Calculated properties

geversite (PtSb₂) was studied in vdW-DF-cx, where its effective isotropic shear modulus μ equals 60.8 GPa, its E_iso equals 155 GPa, its ν_iso equals 0.279, its elastic stiffness c11 equals 231 GPa, its elastic stiffness c12 equals 60.0 GPa and its elastic stiffness c13 equals 60.0 GPa. Experiment gives it a C11 of 260 GPa (pyrite, single crystal, 298 K, ultrasonic pulse-echo) and a C12 of 68 GPa (pyrite, single crystal, 298 K, ultrasonic pulse-echo).
Within r2SCAN meta-GGA, B1 HfC is found to have a B0 of 253 GPa. Experimentally, HfC (Fm-3m) has a bulk modulus of 241 GPa (298 K).
Gd3Ga5O12 (Ia-3d) was studied in optB86b-vdW, where its cell length a equals 12.426 Å. Experiment gives it a = 12.383 Å (cubic garnet, 300 K, powder XRD).
Re₂Al (#139) was studied in PET-OMat (a learned potential that was trained on PBE), at its own relaxed structure and not DFT's, where its formation energy from the elements equals -0.27 eV atom⁻¹.
B2 CuZn was studied in revPBE, where its elastic stiffness c33 equals 112 GPa, its elastic stiffness c44 equals 81.4 GPa and its elastic stiffness c66 equals 81.4 GPa. When CuZn (Pm-3m) is measured, the C44 is 82.4 GPa (298 K, adiabatic).
Within DFT (PBEsol), CoPt₃ (#221) is found to have a cell volume per atom of 14.1 Å³ per atom. In the lab, it shows a volume of 14.06 Å³/atom (diffraction).
HgF₂ (#225) was studied in DFT (PBE), where its formation energy from the elements equals -1.39 eV atom⁻¹. Experimentally, it has a formation enthalpy of -422.6 kJ/mol (fluorite (C1), 298.15 K).
Within BLYP, NaSb (#14) is found to have a cell volume per atom of 32.4 Å³ per atom. In experiments on NaSb (P21/c), the volume is 29.80 Å³/atom (diffraction).
Within BLYP, Hf₂SnC MAX phase (#194) is found to have a B0 of 123 GPa. As measured, it has a bulk modulus of 169 GPa (MAX phase).
PbFe₁₂O₁₉ (#194) (on the r2SCAN+U structure) was studied in LC-ωPBE, where its calculated VBM–CBM gap equals 8.05 eV. As measured, it has a band gap of 2.3 eV (n-type electrode).
HoIr (Pm-3m) was studied in BEEF-vdW (remark: 4f moments left out), where its μ_spin(Ir) equals 0.00 μB.
Within PBE+D3, cubic BaF₂ (#225) is found to have a cell volume per atom of 19.9 Å³ per atom. Measurements on it find a volume of 19.86 Å³/atom (diffraction).